Simulation summary

ordered Al0.5In0.5Se [Cm]
functional: DFT (r2SCAN)
V/N: 23 Å3/atom

Ni2W [Cmcm]
functional: SevenNet-0 (machine-learned potential)
lowest q = 0 optical phonon frequency ν_opt (minus sign if imaginary): 102.3 1/cm

metacinnabar (mercuric sulfide), uniaxially strained by -0.5% along [001]
functional: DFT (r2SCAN)
E(ε) − E(0): 0.036 meV atom⁻¹
uniaxial stress σ (positive in tension): -0.094 GPa

barium carbonate [R32], same cell size and shape as SrCO3
functional: DD-PBE0
theoretical direct band gap: 8.149 eV

xenon dichloride [I4/mmm]
functional: SevenNet-0+D3(BJ) (machine-learned potential)
remark: doubtful: it relaxed to a cell whose proportions differ from the given one's by over 8%
formation energy per atom: 0.0 eV/atom

ScLuAs2O8 [I-4m2], +4.5% [001]/[100] shear strain
functional: hybrid DFT (HSE06)
theoretical direct band gap: 5.921 eV

CuNb2C MAX phase
functional: DFT (r2SCAN)
unit-cell edge length a: 3.130 Å
c lattice constant: 13.16 Å
density: 7.770 g/cm^3
nearest-neighbor distance averaged over all atoms: 2.321 Å
measured: a = 3.153, c = 13.587 Å (powder, X-ray diffraction)

Ag3RbTe2 [P-3m1]
functional: PET-OMat-S (machine-learned potential)
V/N: 39 Å3/atom
measured: Ag3RbTe2 (C2/m): volume 28.47 Å³/atom (diffraction)

PdCoMn4V6 [I4/mmm]
functional: optB88-vdW
density of states N(E) averaged over approximately EF ± 0.4 eV: 1.125 states/eV per atom
spin polarization near the Fermi level: 20.09 %
maximum local spin moment: 1.185 Bohr magnetons

TeO2 [Pmc21]
functional: r2SCAN+D3(BJ)
density: 5.751 g/cm^3
nearest-neighbor distance averaged over all atoms: 1.875 Å
unit-cell edge length a: 5.329 Å
b: 4.405 Å
c lattice constant: 15.71 Å
average nearest-neighbor distance at the 3-coordinate Te site: 1.909 Å
measured: TeO2 (P41212): density 5.9 g/cm³

K2CaCdBiSb [I212121]
functional: DFT (PBEsol)
G_Hill: 12.31 GPa
Young's modulus E in the Hill approximation: 31.04 GPa
highest Γ-point phonon frequency of the simulation cell: 202.6 1/cm
K2CaCdSb2–K2CaCdBi2 mixing energy (P-4m2 endmembers as reference): 1.189 meV atom⁻¹
ν (Hill average): 0.261
longitudinal sound speed in the polycrystalline material: 2.904 km s⁻¹

Cd2RbBO3BrCl [R3]
functional: DFT (r2SCAN)
theoretical band gap Eg: 3.0 eV

PbMgSeS [I4_1md]
functional: DFT (r2SCAN)
density: 5.913 g/cm^3
nearest-neighbor distance averaged over all atoms: 2.658 Å
unit-cell edge length a: 5.854 Å
c lattice constant: 11.23 Å
average nearest-neighbor distance at the 6-coordinate Pb site: 2.966 Å

ordered In0.5Al0.25Ga0.25S [I-42m]
functional: DFT (r2SCAN)
density of states N(E) averaged over approximately EF ± 0.2 eV: 0.041 states/eV per atom

PdIrSi2 [Pmn2_1]
functional: PET-OMat-S (machine-learned potential)
V/N: 15 Å3/atom

Al2GaInLa [Cmcm]
functional: DFT (LDA)
formation energy per atom: -0.4 eV/atom

ordered Mg0.5Zn0.5KF3 [Fm-3m]
functional: PET-MAD-S 1.6 (machine-learned potential)
remark: without LO-TO splitting
maximum zone-center phonon frequency (no LO-TO splitting): 536 1/cm

AlBN2 [P-4m2]
functional: WC
theoretical band gap Eg: 3.0 eV

HfNb2C2 [Immm]
functional: r2SCAN+SOC
density of states N(E) averaged over approximately EF ± 0.2 eV: 0.284 states/eV per atom

Sr2Ca2SbBiO [I4mm], +2% [001] uniaxial strain, lateral dimensions fixed
functional: DFT (r2SCAN)
nearest-neighbor distance averaged over all atoms: 2.809 Å
shortest Sb–neighbor distance in the first coordination shell: 3.318 Å
d_max from Sb to its first coordination shell: 3.468 Å

TiTe2 [R3m]
functional: r2SCAN+rVV10
V/N: 28 Å3/atom
measured: TiTe2 (P-3m1): volume 26.76 Å³/atom (diffraction)

BaGaPO [P3m1]
functional: SCAN
theoretical direct band gap: 1.972 eV

MoRh6Si [P4/mmm]
functional: PET-OMAD-S (machine-learned potential)
V/N: 13 Å3/atom

K2TeBr4I2 [I4/m], (001)-plane biaxial strain: +3%
functional: PET-MAD-S 1.6 (machine-learned potential)
V/N: 38 Å3/atom